PbTiS3 (P4mm) by DD-RSH-CAM -> calculated band gap 1.44 eV
MoPt4 (I4/m), -1% biaxial strain in the (001) plane by DFT (PBEsol) -> calculated band gap 0.00 eV
Sc6Al2CN (Fm-3m), ε_[111] = -2.4%, uniaxial by MS1 -> calculated band gap 0.00 eV
ordered Ca4Sn0.5Ge0.5P (I4/mmm), at 1 GPa by r2SCAN+SOC -> calculated band gap 0.00 eV
RbF2 (I4/mmm) by MS1 -> calculated band gap 0.00 eV
CsMgAuSe2 (Cmme), lattice parameters set to CsMgAuTe2 values by DFT (PBEsol) -> calculated band gap 1.95 eV
Sc2NbSi2 (P4/mbm) by r2SCAN+SOC -> calculated band gap 0.00 eV
HfSnO4 (Cmmm) by DFT (LDA) -> calculated band gap 2.09 eV
GdCuO2 (R-3m) by hybrid DFT (HSE06) (remark: doubtful: the k-points may have missed a band edge, or a crossing of bands) -> calculated band gap 3.91 eV
Ga3Al2N4P (Cm) by DFT (LDA) -> calculated band gap 0.39 eV
CdAlSiN3 (P21), -1.5% equibiaxial strain in (100) by HSEsol -> calculated band gap 3.40 eV
LiScC (F-43m) by DD-RSH-CAM -> calculated band gap 1.66 eV
cubic pyrochlore calcium pyrotantalate, at 2.5 GPa by r2SCANh -> calculated band gap 3.57 eV
ordered Cd0.5Zn0.5SnAs2 (I-4), at 4.5 GPa by r2SCAN0 -> calculated band gap 1.69 eV
BeCd3Te4 (P-43m) by BEEF-vdW -> calculated band gap 1.05 eV
La2YScO6 (P-6m2) by DFT (r2SCAN) -> calculated band gap 2.08 eV
La2MgCd (P4/mmm) by DFT (PBEsol) -> calculated band gap 0.00 eV
TiZr2Zn3 (P4/mmm) by HISS -> calculated band gap 0.00 eV
ScV2B6 (P6/mmm) by r2SCAN-L -> calculated band gap 0.00 eV
Hg2Zn (P-3m1) by mTASK -> calculated band gap 0.00 eV
Li2TlAsI6 (R-3), under uniaxial strain of +2% in the [0001] direction, other dimensions fixed by GW (G₀W₀@PBE) -> calculated band gap 3.01 eV
Al2STe2 (Imm2) by SCAN -> calculated band gap 2.71 eV
cooperite (platinum(II) sulfide), ε_[100] = +1%, uniaxial by GW (G₀W₀@r2SCAN) -> calculated band gap 1.32 eV; vs measured: unstrained PtS (P42/mmc): optical gap = 1.4 eV (at an unstated temperature, by diffuse reflectance)
ZrNi2Cd3 (P6/mmm) by hybrid DFT (HSE06) -> calculated band gap 0.00 eV